At the r²SCAN level, LiH (space group Fm-3m) shows a formation enthalpy of -0.5 eV per atom. Measurements on it find a formation enthalpy of -90.54 kJ/mol (powder, 298.15 K, National Bureau of Standards evaluation of thermochemical measurements).